SCAN gives In2Zr [Fddd] a density of states N(E) averaged over approximately EF ± 0.2 eV of 0.976 states/eV per atom. B3PW91 gives Ga2Se2Te [I41md] (-0.5% uniaxial strain along [001]) a theoretical smallest direct gap of 2.972 eV. DFT-r2SCAN gives Ca2AgAuCu2Si4 [C222] a mean nearest-neighbour (NN) distance of gold for a coordination number of 4 of 2.480 angstrom. PET-MAD-S 1.6 (machine-learned potential) gives CdS4Se2Zn5 [P3m1] a V/N of 22 A^3/atom. DFT (LDA) predicts that Br2Cl4Cs2Zr [C2/m] has a theoretical E_gap of 3.1 eV. DFT-PBEsol gives HfV2 [I4/mmm] an electron-phonon resistivity at 300 K of 43 μΩ·cm. As measured, HfV2 (Fd-3m) has a resistivity of 70 μΩ cm (polycrystal, 293 K, four-probe). MACE-MPA-0 (machine-learned potential) predicts that antiperovskite AuCa3N has a V/N of 23 A^3/atom. When AuCa3N (Pm-3m) is measured, the volume is 22.42 Å³/atom (diffraction). DFT-PBEsol gives AsCuY [P-6m2] an electron-phonon resistivity at 300 K of 36 μΩ·cm. DFT (LDA) predicts that AsGaO3 [R3m] has an effective mass of electrons of 0.37 m_e. WC gives CoMnNiZn [F-43m] a theoretical E_gap of 0.0 eV. DFT-r2SCAN predicts that Be2C3 [Pnnm] (+3.6% uniaxial strain along [010]) has a V/N of 8 A^3/atom. DFT-PBEsol predicts that CrB-type BV [Cmcm] has a lattice constant a of 3.015 angstrom, a b-axis lattice constant of 7.970 angstrom, a c-axis length of 2.947 angstrom, a crystallographic density Dx of 5.792 g/cm³ and a mean distance to the closest neighbouring atom of 1.998 angstrom. Experiment gives it a = 3.1, b = 8.17, c = 2.98 Å (diffraction, on the paper's own axes) and a density of 5.6 g/cm³ (specific gravity). PET-MAD-S 1.6 (machine-learned potential) predicts that AlCTi3 [Pm-3m] (+2.4% biaxial strain in the (001) plane, other dimensions held) has an energy difference ΔE with respect to the unstrained lattice of 17.20 meV/atom and a mean biaxial stress (tension positive) of 7.594 GPa. DFT-HSE06 gives In4S2SeTe3 [P1] (+2% biaxial strain in the (010) plane) a distance from Te to its farthest first-shell neighbor of 2.856 angstrom and a lattice strain perpendicular to the (010) planes of -1.425 %. DFT-PBEsol gives In3Ga2AlP6 [Pmm2] an E_form of -0.3 eV/atom. AM05 gives HfZr2 [P6/mmm] (-1% biaxial strain in the (0001) plane) a V/N of 21 A^3/atom.